[MACE-MPA-0 (machine-learned potential)] TiNb₂Si₆ in #21, aluminum replacing silicon (Al_Si) (next to 4 Nb, 9 Si and 1 Ti), 1 out of 24: energy of substitution = 0.4 eV
[vdW-DF] CuSiO₃ in #51, aluminum replacing silicon (Al_Si), with 25% aluminum (remark: not the ground state): calculated maximum bandgap in the neighbourhood of the Fermi energy = 2.370 eV, calculated occupied-unoccupied gap = 0.000 eV; vs measured: undoped CuSiO3 (dehydrated dioptase, R-3): band gap = 3.52 eV (powder, 300 K, UV-VIS reflectance)
[DFT-HSE06] InVO₄ in #63, gallium replacing vanadium (Ga_V), 1 out of 6: energy of substitution = 6.8 eV
[DFT-r2SCAN] Fe₂RhAu in #123: density of states N(E) averaged over approximately E_F ± 0.4 eV = 0.633 states/eV per atom, spin polarization near E_F = -61.56 %, maximum site-projected spin moment = 3.276 μ_B
[MACE-MPA-0 (machine-learned potential)] ordered Zr₀.₅Ti₀.₅GeO₄ in #82: V/N = 10 Å³ per atom
[DFT-PBEsol] NiAuIn₂ in #164: calculated energy band gap = 0.0 eV
[DFT-HSE06] CsK₂InCl₆ in #146, fluorine replacing chlorine (F_Cl) (site 1 of 2), 1 out of 18: calculated maximum bandgap in the neighbourhood of the Fermi energy = 5.202 eV, calculated occupied-unoccupied gap = 5.202 eV
[DFT-HSE06] (010) Sr₂IrAuIn₄ surface in #38, 4.5-Å-thick slab (remark: doubtful: it includes the strain energy of another functional's geometry): E_surf = 0.9 J/m2